Experiment gives Sn (I41/amd) a volume of 27.06 Å³/atom (298 K, diffraction). At the SevenNet-l3i5 (machine-learned potential) level, beta-Sn shows a volume of 28.4 Å³/atom.